[SevenNet-0 (machine-learned potential)] Pb2TiRuO6 (I4/m), uniaxially strained by -1.6% along [001]: energy relative to the unstrained cell = 1.652 meV/atom, uniaxial stress, positive in tension = -2.689 GPa
[vdW-DF-cx] Ag3In3SnSb (Pmm2) (remark: doubtful: it includes the strain energy of another functional's geometry): energy of formation = 0.09 eV/atom
[r2SCAN] tetragonal perovskite PbTiO3, +1% (001) biaxial strain: lowest optical phonon at the zone centre (negative if imaginary) = 95.84 cm⁻¹, mean electronic relative permittivity = 6.074, long-wavelength refractive index (mean over directions) = 2.464; vs measured: unstrained PbTiO3 (P4mm): electronic permittivity = 6.25, refractive index = 2.668 (ceramic, at 633 nm, 300 K, ellipsometry)
[PBE+D3(BJ)] beta-quartz GeO2: energy of formation = -1.51 eV/atom; vs measured: GeO2 (phase not stated): formation enthalpy = -580 kJ/mol (298 K)
[PBEsol] PtMnSb (F-43m): volume = 19.3 Å³/atom; vs measured: volume = 19.96 Å³/atom (diffraction)
[r2SCAN+D3(BJ)] 2H-CuGaO2 (P63/mmc): volume = 10.8 Å³/atom; vs measured: CuGaO2 (R-3m): volume = 11.32 Å³/atom (diffraction)
[PET-OMat-S (machine-learned potential)] Al2PAs (P3m1): energy of formation = -0.55 eV/atom
[PBEsol] SnSiGe2 (R3m), -2% (0001) biaxial strain: volume = 24.0 Å³/atom
[PBE] HfSSe, sheet: ionization energy = 5.81 eV
[HSE06@PBE] GaAlO3 (Cm), -3% biaxial strain in the (010) plane, other dimensions held: computed smallest direct gap = 5.345 eV; vs measured: GaAlO3 (alloy, R-3c): band gap = 6.45 eV (film, XPS energy-loss onset)
[r2SCAN] Th5Sn3 (P63/mcm): shear modulus (Hill average) = 37.93 GPa, Young's modulus (Hill average) = 97.37 GPa, elastic constant C11 = 137.2 GPa, elastic constant C12 = 65.78 GPa, elastic constant C13 = 33.84 GPa, elastic constant C33 = 136.7 GPa
[r2SCAN] Pb2TiZrO6 (Pmm2) (remark: doubtful: it includes the strain energy of another functional's geometry): energy of formation = -2.66 eV/atom
[LDA] Cd3ZnTe4 (Cm): volume = 31.6 Å³/atom
[PBE] FeCoB2 (Amm2), uniaxially strained by -2% along [100]: volume = 7.8 Å³/atom
[PBE0@PBE] Y3BiO4Se2 (Amm2), -0.5% (010) biaxial strain: computed smallest direct gap = 3.772 eV
[HSE06@PBE] BiInSe3, two-dimensional (2D) nanosheet: ionization energy = 6.04 eV
[PBEsol] Zr2NbN3 (P-6): volume = 12.2 Å³/atom
[PBE] Cs4SnPI3 (P-6m2): volume = 58.5 Å³/atom
[MACE-MPA-0 (machine-learned potential)] FeCoPdNi (Pmmm): shear modulus (Hill average) = 90.76 GPa, Young's modulus (Hill average) = 233.3 GPa, Poisson's ratio (Hill average) = 0.285, longitudinal speed of sound in a polycrystal = 5.707 km/s, transverse speed of sound in a polycrystal = 3.128 km/s, elastic Debye temperature = 447.1 K
[r2SCAN] MnHg (P4/mmm), keeping the PdHg lattice: elastic constant C12 = 65.56 GPa, elastic constant C13 = 95.10 GPa, elastic constant C33 = 116.0 GPa, elastic constant C44 = 53.16 GPa, largest spin moment on one atom = 4.044 μB, Poisson's ratio (Hill average) = 0.352; vs measured: unstrained MnHg (Pm-3m): ordered moment = 3.9 μB (for Mn, neutron diffraction)
[PBE] Ga3Al5N8 (P3m1), ordering with P3m1 symmetry, 38% of pairs unlike (remark: doubtful: it includes the strain energy of another functional's geometry): energy of formation = -1.17 eV/atom
[PBEsol] MgCdS2 (R3m): mean electron mass = 0.19 m_e
[PBE+D3(BJ)] Sn4Se5Te3 (Cm), keeping the W4Se5Te3 lattice: mean distance to the nearest neighbour = 2.746 Å, mean distance from the Sn site to its 6 nearest neighbours = 2.905 Å
[rev-vdW-DF2] Ga3Ge2 (R-3m) (remark: doubtful: it includes the strain energy of another functional's geometry): energy of formation = 0.12 eV/atom